Task: estimate the r2SCAN+rVV10 result for Rb2Mn3S4 (space group Ibam).
Answer: calculated bandgap energy 2.17 eV

Task: estimate the r2SCAN result for CuCrO(PO4) (space group C2/c).
Answer: calculated bandgap energy 0.99 eV

Q: What does HSE06 give for Li3Mg3As2P (space group P3m1)?
A: The calculated bandgap energy is 1.95 eV.

Q: What does HSE06 give for Ba2ZnO3 (space group Cmcm)?
A: The calculated bandgap energy is 4.38 eV.

Task: estimate the r2SCAN+D4 result for Ge2SbAsTe5 (space group P3m1).
Answer: calculated bandgap energy 0.17 eV

Task: estimate the r2SCAN result for GdBiSc2O6 (space group Pmn21).
Answer: calculated bandgap energy 3.68 eV

Task: estimate the r2SCAN result for GdPd5Ag2 (space group Immm).
Answer: calculated bandgap energy 0.00 eV

Q: What does rev-vdW-DF2 give for Tl3SI (space group C2/m)?
A: The calculated bandgap energy is 0.66 eV.

Q: What does HSE06 give for PtI3Cl (space group I-4)?
A: The calculated bandgap energy is 0.82 eV.

Task: estimate the HSE06 result for NaRuF4 (space group Fdd2).
Answer: calculated bandgap energy 2.55 eV

Measurements on BiInS3 (Pnma) find a band gap of 1.3 eV (film, 500 nm, optical absorption).
Task: estimate the HSE06+D3 result for BiInS3 (space group Pnma).
Answer: calculated bandgap energy 2.12 eV

Q: What does r2SCAN give for sodium lutetium tungstate (space group I-4m2)?
A: The calculated bandgap energy is 4.49 eV.